C3H5CuIN3S (P21/c): theory against experiment

Volume: calculated: r2SCAN+rVV10 13.1 Å³/atom | lab: 13.71 Å³/atom (293 K, diffraction)